{"compound": "BaTiNi2Sb2", "space_group": "#160", "system": "uniaxial [0001] strain of +2%, laterally clamped", "method": "MACE-MPA-0 (machine-learned potential)", "strain energy [meV atom⁻¹]": 2.700, "uniaxial stress σ (positive in tension) [GPa]": 1.815}
{"compound": "BaSnF6", "space_group": "R-3", "method": "DFT (PBE)", "average high-frequency dielectric constant": 1.896, "zero-frequency electronic refractive index (directional average)": 1.377, "optical birefringence (extraordinary minus ordinary)": 0.004}
{"compound": "ScInO3", "space_group": "R-3", "system": "-0.5% biaxial strain in the (0001) plane", "method": "MACE-MPA-0 (machine-learned potential)", "strain energy [meV atom⁻¹]": 0.628, "mean in-plane stress (negative in compression) [GPa]": -1.507}
{"compound": "AgCuAl3", "space_group": "P2/m", "system": "+0.5% uniaxial strain along [100]", "method": "DFT (PBEsol)", "first-shell Al bond distance (max.) [Å]": 3.012, "⟨ε_⊥⟩ [%]": -0.138}
{"compound": "α-cristobalite-like carbon dioxide", "system": "(001) plane strained biaxially by -3.6%, remaining dimensions unchanged", "method": "DFT (r2SCAN)", "m_h* (harmonic average over directions) [m_0]": 1.362, "strain energy [meV atom⁻¹]": 29.47, "mean in-plane stress (negative in compression) [GPa]": -17.07}
{"compound": "CsNiCl3-type cesium cadmium bromide", "system": "+0.5% uniaxial strain parallel to [0001]", "method": "DFT (PBEsol)", "softest optical mode frequency at q = 0 (negative if unstable) [cm-1]": 19.54, "average high-frequency dielectric constant": 3.559, "zero-frequency electronic refractive index (directional average)": 1.887, "optical birefringence (extraordinary minus ordinary)": 0.045, "observed": "unstrained CsCdBr3 (P63/mmc): refractive index = 1.76 (at 1000 nm, quoted in a review table)"}
{"compound": "B1 zirconium carbide", "method": "optB86b-vdW", "density of states at the Fermi energy [states/eV per atom]": 0.152, "average Fermi velocity [10⁵ m/s]": 5.360}
{"compound": "Pb3GeSn2", "space_group": "#156", "system": "at p = 2 GPa", "method": "WC", "density of states within about 0.2 eV of the Fermi energy [states/eV per atom]": 0.175}
{"compound": "CaAl2ZrO6", "space_group": "#44", "method": "MACE-MPA-0 (machine-learned potential)", "softest optical mode frequency at q = 0 (negative if unstable) [cm-1]": -163.2}
{"compound": "AgLi3", "space_group": "#194", "method": "DFT (PBEsol)", "computed electronic band gap [eV]": 0.00}
{"compound": "Br2Cl3F3", "space_group": "#8", "method": "PBE+D3(BJ)", "computed electronic band gap [eV]": 1.46}
{"compound": "VMoSeTe3", "system": "2D sheet", "method": "DFT (PBEsol)", "net magnetization [μ_B/atom]": 0.15}
{"compound": "InGaTe2", "system": "sheet", "method": "DFT (PBEsol)", "remark": "doubtful", "CBM depth below vacuum [eV]": 3.92}
{"compound": "YInN2", "space_group": "#129", "system": "(001) plane strained biaxially by +1.5%", "method": "DFT (r2SCAN)", "computed lowest direct bandgap [eV]": 1.252}
{"compound": "Al3InN2As2", "space_group": "P3m1", "system": "P3m1 order with 6% unlike pairs", "method": "DFT (PBE)", "V/N [Å³ per atom]": 17.7}
{"compound": "NaCl-type strontium oxide", "method": "DFT (LDA)", "computed lowest direct bandgap [eV]": 3.225, "observed": "smallest direct gap = 5.79 eV (NaCl type, single crystal, 2 K, direct gap at X point)"}